Calculated properties

Crystal; Symmetry; Case; Functional; Remark; Calculated bandgap energy [eV]; measured
HfTi2S5Se; #156; lattice parameters set to HfZr2S5Se values; HSE06 hybrid DFT; -; 0.73; -
Mg8S4Se3Te; #156; -; HSE06@PBE; -; 2.01; -
copper(II) bromide; #164; -; vdW-DF; -; 0.00; -
Sc3CdB; #221; at p = 6 GPa; r2SCAN meta-GGA; -; 0.00; -
ZrVTi2Si4; #65; -; revPBE; -; 0.00; -
LuNi2 Laves phase; -; uniaxial strain ε = -0.8% along [001]; PW91; -; 0.00; -
cristobalite-like boron phosphate; -; -0.8% isotropic strain within the (001) plane; mBJ; -; 10.19; -
calcium phosphide; #164; -; DFT-LDA; -; 1.28; -
alpha-titanium monoxide; -; -; GFN1-xTB (tight binding); doubtful: it relaxed to a cell whose proportions differ from the given one's by over 8%; 0.00; -
SnMoO4; #65; +1% isotropic strain within the (001) plane; DFT (PBE); -; 0.00; -
ordered InAs0.5Sb0.5; #115; +3% isotropic strain within the (001) plane; DFT (PBE); -; 0.00; InAs0.5Sb0.5 (alloy, zinc blende, F-43m): band gap 0.11 eV (film, 5 K, magneto-infrared transmission)
Cd3In2GeO8; #8; +2.25% isotropic strain within the (001) plane; DFT (PBE); -; 0.18; -